First-principles data

Q: What does GGA-PBE give for the (10-10) surface of ZnAl2 in P-3m1 (12.1 Å film)?
A: The workfunction is 4.04 eV.

Task: estimate the GGA-PBE result for orthorhombic ordered CsAuI₁.₅Cl₁.₅ in Fmm2, orthorhombic.
Answer: cell parameter a 11.47 Å, b-axis lattice constant 12.30 Å, mass density 4.763 g/cm³ and mean nearest-neighbour distance 2.797 Å

When TiS2 (P-3m1) is measured, the formation enthalpy is -426.9 kJ/mol (powder, combustion calorimetry).
Task: estimate the SevenNet-l3i5 (machine-learned potential) result for tetragonal titanium disulfide (TiS₂) in P4₂/mnm, tetragonal.
Answer: formation energy -1.17 eV/atom

Task: estimate the GGA-PBE result for neutral In(Al) in rhombohedral ordered In₁.₅Al₀.₅O₃ in R3, rhombohedral (40-atom cell).
Answer: average outward displacement of the defect's nearest neighbors 0.172 Å and largest atomic shift in the host crystal 0.212 Å